A gallium dopant on a palladium site (Ga_Pd) in PdNb₂S₄Se₂ (C2/m) (1 in 5) was studied in r2SCAN+D3(BJ), where its lattice parameter a equals 12.18 angstrom, its cell length b equals 3.308 angstrom, its unit cell dimension c equals 9.961 angstrom, its average distance from the dopant site to its 4 nearest neighbors equals 2.412 angstrom and its volume change per atom equals 0.619 %. Within GGA-PBEsol, tetragonal CsO₂ is found to have a mean atomic volume of 22.2 Å³ per atom. In experiments on it, the volume is 24.55 Å³/atom (diffraction). Within HSE, the (10-10) surface of Ca3PtAl3Sn2 (P-62m) (18.8 Å film) is found to have an electron work function of 3.36 eV. The (110) face of Zr₂TiCu (P4/mmm) (8.7 Å film) was studied in HSE, where its electron work function equals 3.94 eV. Within r²SCAN, a neutral Sc vacancy in Sc2IrNi3 (R-3m) (24-atom cell) is found to have an electronic density of states near the Fermi level (within about 0.4 eV) of 0.842 states/eV per atom. Within RS-DDH, a hafnium dopant on a bismuth site (Hf_Bi) in ScBiSb₂Te₆ (R3m) (1 in 4) is found to have a calculated largest spacing between adjacent energy levels near the Fermi level of 0.520 eV, a calculated E_LUMO − E_HOMO of 0.000 eV, a total magnetic moment per cell of 1 Bohr magnetons and a maximum atom-resolved spin moment of 0.274 Bohr magnetons. Within optB88-vdW, the (11-20) surface of SrMg2Pt (R3m) (11.5 Å film) (remark: doubtful) is found to have an electronic density of states near the Fermi level (within about 0.2 eV) of 0.439 states/eV per atom. Within SG4, a sheet of ZrSeTe (Cm) (2 layers) is found to have an electron work function of 4.90 eV.